Simulation summary

CdSnO₃ (cadmium metastannate) (space group R32, no. 155) | PBE+D3 | mean electron mass: 0.15 electron masses
W5Mo2 (space group I4/mmm), +2.4% biaxial strain in the (001) plane, other dimensions held | DFT (PBEsol) | density of states within about 0.2 eV of the Fermi level: 0.525 states/eV per atom | energy relative to the unstrained cell: 39.91 meV/atom | mean in-plane stress, positive in tension: 15.95 GPa
HfV₃ (space group Pmmm, no. 47), constrained to the HfTi₃ lattice | DFT (PBE) | calculated band gap: 0.00 eV
AgIn (space group R-3m, no. 166) | revPBE | density of states within about 0.2 eV of the Fermi level: 0.368 states/eV per atom
Zn₆SSe₃Te₂ (space group P3m1, no. 156), under an applied pressure of 3 GPa | PET-OMat-S (machine-learned potential) | volume: 23.7 Å³ per atom
RuPtGeSi (space group P21), +3% biaxial strain in the (010) plane | PET-OMat-S (machine-learned potential) | volume: 14.7 Å³ per atom
In₅ScN₆ (space group P31m, no. 157) | GFN1-xTB (tight binding) | lowest optical phonon at the zone centre (negative if imaginary): 72.11 cm⁻¹
hexagonal lanthanum sesquioxide, +0.8% biaxial strain parallel to (0001) | r2SCAN meta-GGA | strain normal to the (0001) plane: -1.027 %
ordered Si₂.₅Ge₀.₅N₄ (space group Pm, no. 6), +3% biaxial strain parallel to (001) | r2SCAN meta-GGA | calculated band gap: 4.15 eV
RuMo (space group P3m1, no. 156) | DFT (PBE) | density of states within about 0.2 eV of the Fermi level: 0.907 states/eV per atom | Drude plasma energy (mean over directions): 6.202 eV | Drude plasma energy (in the basal plane): 6.882 eV | Drude plasma energy (along c): 4.547 eV | resistivity times mean free path, ρλ (mean over directions): 7.226 10⁻¹⁶ Ω m² | resistivity times mean free path, ρλ (in the basal plane): 5.793 10⁻¹⁶ Ω m²
anatase TiO2 (space group I41/amd), -1% biaxial strain in the (110) plane | RPBE | calculated band gap: 2.06 eV [experiment: unstrained TiO2 (anatase, I41/amd): band gap 3.2 eV]
PdNiSi₄ (space group R-3m, no. 166), under an applied pressure of 2.5 GPa | DFT (PBE) | volume: 14.7 Å³ per atom
Fe₄Co₃Pt (space group Cmmm, no. 65) | MACE-MPA-0 (machine-learned potential) | volume: 12.3 Å³ per atom
ordered ScIn₀.₅Al₀.₅O₃ (space group R3, no. 146), R3 site ordering, fraction of unlike pairs = 100% | DFT (PBE) (remark: doubtful: it includes the strain energy of another functional's geometry) | energy relative to the R3 order with 46% unlike pairs: 6.419 meV/atom
ordered GaP₀.₅As₀.₅ (space group P-4m2, no. 115) | r2SCAN meta-GGA (remark: without LO-TO splitting) | top optical phonon: 366 cm⁻¹
ordered In₀.₅Ga₀.₅N (space group P3m1, no. 156), under an applied pressure of 3 GPa | GFN1-xTB (tight binding) | lowest optical phonon at the zone centre (negative if imaginary): 77.03 cm⁻¹
B1 indium monoarsenide, -0.8% biaxial strain parallel to (111) | r2SCAN meta-GGA | lattice constant a: 5.670 Å | density: 6.915 g/cm³ | mean distance to the nearest neighbour: 2.835 Å | shortest distance from In to its first shell of neighbours: 2.835 Å | longest distance from In to its first shell of neighbours: 2.835 Å | strain normal to the (111) plane: 0.692 % [experiment: unstrained InAs (zincblende, F-43m): density 5.7 g/cm³ (298 K)]
ScTaO4 (space group I41/a), +1.12% shear strain between [110] and [001] | MACE-MPA-0 (machine-learned potential) | energy relative to the unstrained cell: -0.219 meV/atom | shear stress: -0.546 GPa
Nd2O3 (space group P-3m1), +1.5% biaxial strain in the (0001) plane | DFT (PBEsol) | strain normal to the (0001) plane: -0.807 %
TaGe (space group Fm-3m, no. 225) | SevenNet-0 (machine-learned potential) | volume: 17.4 Å³ per atom
PbSi₄ (space group I-4m2, no. 119) | DFT (PBEsol) | energy of formation: 0.25 eV per atom
HfSnSSe₃ (space group P3m1, no. 156) | PBE+D3(BJ) | lowest optical phonon at the zone centre (negative if imaginary): 23.11 cm⁻¹
Ti₃VO₈ (space group Cmmm, no. 65), -2.4% biaxial strain parallel to (100) | MACE-MPA-0 (machine-learned potential) | energy relative to the unstrained cell: 21.36 meV/atom | mean in-plane stress, positive in tension: -14.08 GPa
ordered Sn₀.₅Ge₀.₅STe₀.₅Se₀.₅, 2D sheet, uniaxial strain of +1% in the sheet plane, transverse to the shortest primitive vector | DFT (PBE) (remark: doubtful) | density of states within about 0.2 eV of the Fermi level: 0.230 states/eV per atom